DFT results

formula	space group	case	theory	remark	result	experiment
trigonal Nb$_{2}$S$_{2}$SeTe	No. 156	P3m1 chemical order, 27% hetero-pairs	optB86b-vdW	doubtful: it includes the strain energy of another functional's geometry	energy relative to the P3m1 order with 23% unlike pairs -4.444 meV/atom	-
Al3P2As	P-3m1	+3% biaxial strain in the (0001) plane, other dimensions held	GFN1-xTB (tight binding)	-	energy relative to the unstrained cell 17.79 meV/atom; mean in-plane stress, positive in tension 5.086 GPa	-
tetragonal PbSi$_{9}$	No. 119	-	GFN1-xTB (tight binding)	without LO-TO splitting	highest zone-center phonon 428 cm-1	-
tetragonal Cs$_{2}$ZrF$_{4}$Cl$_{2}$	No. 123	-	DFT (PBE)	-	lowest optical phonon at the zone centre (negative if imaginary) -35.53 cm⁻¹	-
Ta2O5	Pmmn	-	HSE06 hybrid DFT	-	calculated band gap 3.56 eV	Ta2O5 (phase not stated): band gap 3.9 eV
rhombohedral Sn$_{2}$GeSi$_{2}$	No. 160	-1% isotropic strain within the (0001) plane	PET-MAD-S 1.6 (machine-learned potential)	-	volume 26.1 Å³/atom	-
TaNbN2	C2/m	+1.5% biaxial strain in the (001) plane	DFT (PBEsol)	-	lattice constant a 12.37 Å; lattice constant b 2.994 Å; lattice constant c 5.088 Å; density 11.78 g/cm³; mean distance to the nearest neighbour 2.184 Å; shortest distance from N to its first shell of neighbours 2.166 Å	-
monoclinic CdSn$_{2}$Se$_{2}$Te	No. 5	C2 chemical order, 50% hetero-pairs	LDA (VWN)	-	density of states within about 0.4 eV of the Fermi level 0.172 states/eV per atom	-
monoclinic PrCoGa$_{3}$	No. 12	-	DFT (PBE)	-	formation energy -0.48 eV/atom	-
hexagonal InGaP$_{2}$	No. 186	pressurized to 2 GPa	PET-OMat-S (machine-learned potential)	-	volume 21.5 Å³/atom	-
Bi3AsO7	P-1	-	DFT-LDA	-	hole mass (harmonic mean over directions) 1.827 m_e	-
monoclinic WO$_{3}$	No. 14	-1% isotropic strain within the (001) plane	DFT (PBEsol)	-	longest distance from O to its first shell of neighbours 2.014 Å; strain normal to the (001) plane 0.568 %	-
tetragonal HfSnO$_{4}$	No. 115	-	RPBE	doubtful: it includes the strain energy of another functional's geometry	formation energy -2.32 eV/atom	-
GaN	-	-	RPBE	-	volume 12.4 Å³/atom	volume 11.52 Å³/atom (diffraction)
Ni2In-type CaH2	P63/mmc	-	PET-OMat-S (machine-learned potential)	-	volume 11.2 Å³/atom	CaH2 (Pnma): volume 12.25 Å³/atom (150 K, diffraction)
orthorhombic Hf$_{2}$ZrTiO$_{8}$	No. 21	-	r2SCAN meta-GGA	-	lattice constant a 5.566 Å; lattice constant b 10.34 Å; lattice constant c 5.575 Å; density 6.460 g/cm³; mean distance to the nearest neighbour 2.005 Å; shortest distance from Ti to its first shell of neighbours 1.957 Å	-
monoclinic In$_{5}$Ga$_{3}$Te$_{3}$Se$_{5}$	No. 8	ε_[010] = -3%, uniaxial	r²SCAN+rVV10	-	calculated band gap 0.72 eV	-
alpha-quartz SiO2	P3121	-2% biaxial strain in the (0001) plane	PET-OMat-S (machine-learned potential)	-	energy relative to the unstrained cell 3.226 meV/atom; mean in-plane stress, positive in tension -1.985 GPa	-
hexagonal ScFe$_{6}$Ge$_{6}$	No. 191	-	DFT (PBE)	-	volume 13.8 Å³/atom	volume 13.66 Å³/atom (diffraction)
cubic BN	No. 216	+2% isotropic strain within the (001) plane	DFT (PBE)	without LO-TO splitting	highest zone-center phonon 999 cm-1	unstrained BN (zinc blende (cubic), F-43m): highest zone-centre phonon 1056 cm⁻¹ (Raman scattering)
trigonal Sn$_{3}$Si	No. 156	-2% isotropic strain within the (0001) plane	PBE+D3(BJ)	-	volume 30.5 Å³/atom	-
PtPdNi2	C2/m	-2% uniaxial strain along [100]	EAM (force field)	-	volume 12.8 Å³/atom	-
cubic RuO$_{2}$	No. 205	-	revPBE	-	volume 9.8 Å³/atom	RuO2 (P42/mnm): volume 10.45 Å³/atom (diffraction)
trigonal Mg$_{2}$ZnO$_{3}$	No. 164	+1.2% isotropic strain within the (0001) plane	rigid-ion Morse (force field)	-	energy relative to the unstrained cell 2.942 meV/atom; mean in-plane stress, positive in tension 4.114 GPa	-